DFT results

BEEF-vdW run on Ca3Al3Si2TaO14 (P321) (remark: doubtful) finished: hole effective mass mh* harmonically averaged over directions = 3.228 m0
r2SCAN run on Cu2Al (Cmmm) finished: lowest optical phonon frequency at Γ (imaginary shown as negative) = 110.8 cm⁻¹
HSE06 run on bismuthyl fluoride (R-3m) finished: calculated energy gap = 4.40 eV [experiment: BiOF (P4/nmm): band gap = 3.4 eV]
r2SCAN run on KI2 (R-3m) (remark: without LO-TO splitting) finished: highest optical phonon frequency at Γ = 158 cm⁻¹
AM05 run on TaTi2InB (P4/mmm) finished: mean atomic volume = 15.9 Å^3/atom
EAM (force field) run on Ag3PdNi (P2/m), at 4 GPa finished: mean atomic volume = 15.1 Å^3/atom
PBEsol run on ZrNi2Cu (I-4m2) finished: bulk elastic modulus = 176 GPa
HSE06 run on Ru2IrCuAl2 (F222) finished: mean atomic volume = 14.2 Å^3/atom
r2SCAN run on Sc2In2BN5 (R3m) finished: lowest optical phonon frequency at Γ (imaginary shown as negative) = -578.9 cm⁻¹
PBEsol run on zinc-blende magnesium selenide finished: Hill shear modulus = 15.10 GPa, polycrystalline Young's modulus (Hill) = 41.01 GPa, second-order elastic constant C11 = 59.21 GPa, second-order elastic constant C12 = 42.50 GPa, second-order elastic constant C44 = 22.44 GPa, Poisson's ratio (Hill) = 0.358
HSE06 run on ZnSbS (Pmn21), on the lattice of CoSbS finished: calculated energy gap = 0.00 eV
HSE06 run on Na2SnMg2Te4 (C2/m) (remark: without LO-TO splitting) finished: highest optical phonon frequency at Γ = 302 cm⁻¹
PBEsol run on SrPd2In5 (C2/m), constrained to the SrCu2In5 lattice finished: lowest optical phonon frequency at Γ (imaginary shown as negative) = 48.24 cm⁻¹
r²SCAN+D3(BJ)-ATM run on RbAlBr5Cl (P1) (remark: doubtful: it includes the strain energy of another functional's geometry) finished: mixing enthalpy with respect to P1 RbAlBr6 and P1 RbAlCl6 = -23.52 meV per atom
PBEsol run on InGaAl2Sb3As (Cm) finished: ΔEf = -0.15 eV per atom
HSE06 run on ordered Mg0.5Zn0.5O (P4/nmm), (001) plane strained biaxially by -3% finished: calculated minimum vertical band gap = 4.878 eV [experiment: Mg0.5Zn0.5O (alloy, P63mc): band gap = 4.5 eV (film)]
PBEsol run on Zr4PtCu (Cmmm) finished: lowest optical phonon frequency at Γ (imaginary shown as negative) = 47.41 cm⁻¹
GW (G₀W₀@r²SCAN) run on sodium indium double tungstate (P-3m1) finished: calculated minimum vertical band gap = 6.799 eV
PBEsol run on Ta2Pd (P4/nmm), strained +2.25% in shear between [001] and [100] finished: calculated energy gap = 0.00 eV
PBEsol run on BaV2PdO8 (P-3), (11-20) plane strained biaxially by +1% finished: lowest optical phonon frequency at Γ (imaginary shown as negative) = 64.23 cm⁻¹, mean electronic dielectric constant ε∞ = 5.662, mean long-wavelength refractive index = 2.379
PET-OMat-S (machine-learned potential) run on TaNbMn (Imma) (remark: without LO-TO splitting) finished: highest optical phonon frequency at Γ = 365 cm⁻¹
r2SCAN run on MnP-type ruthenium monophosphide finished: mass density = 8.150 g cm⁻³, ⟨dNN⟩ = 2.330 Å, cell parameter a = 5.519 Å, b-axis length = 3.173 Å, c = 6.145 Å, mean Ru-site bond distance (CN = 10) = 2.618 Å [experiment: density = 8.194 g/cm³ (x-ray), a = 5.524, c = 6.128 Å (orthorhombic Pnma, 300 K, powder XRD, on the paper's own axes)]
r2SCAN run on AgLiCdSiS4 (I-4) finished: mean atomic volume = 21.3 Å^3/atom
MACE-MPA-0 (machine-learned potential) run on TaNbCo2Si2 (P-4m2), (001) plane strained biaxially by -0.75% finished: mean atomic volume = 15.1 Å^3/atom
rSCAN run on Ag2PdSn (P4/mmm) finished: near-Fermi-level density of states (DOS, window half-width ≈ 0.4 eV) = 0.373 states/eV per atom
SevenNet-0+D3(BJ) (machine-learned potential) run on Ga4Se3S (P63mc), +2.4% biaxial strain in the (0001) plane finished: strain-induced change in total energy = 7.964 meV per atom, mean in-plane stress σ∥ (positive = tensile) = 2.160 GPa
PBEsol+SOC run on In3NAs2 (P3m1) finished: calculated energy gap = 0.00 eV
MVS run on Sr2Y2NaAgSe6 (Amm2) finished: hole effective mass mh* harmonically averaged over directions = 0.619 m0
LDA run on VCr2 (Fd-3m) finished: mean atomic volume = 11.8 Å^3/atom
HSE06+D3 run on Swarts reagent (Cmcm) finished: calculated energy gap = 4.99 eV [experiment: SbF3 (Ama2): optical gap = 4.3 eV (UV-vis-NIR absorption edge)]
PBEsol run on CoNiAgIr (Pmm2), uniaxial ε_[010] = +1%, ε⊥ = 0 finished: magnetic moment per atom = 0.66 μB per atom
r2SCAN run on Nb5Ga (P2/m), -0.75% uniaxial strain parallel to [100] finished: maximum first-shell Nb–neighbour separation r_max = 3.452 Å